Simulation summary

## GaSiO₃ in No. 88
HSE06 results
calculated smallest valence-to-conduction band separation at the same k-point: 4.42 eV

## α-SnSe in No. 62
HSE06 results
calculated smallest valence-to-conduction band separation at the same k-point: 1.30 eV
expt.: smallest direct gap = 1.06 eV (orthorhombic layered, single crystal, 300 K, spectroscopic ellipsometry)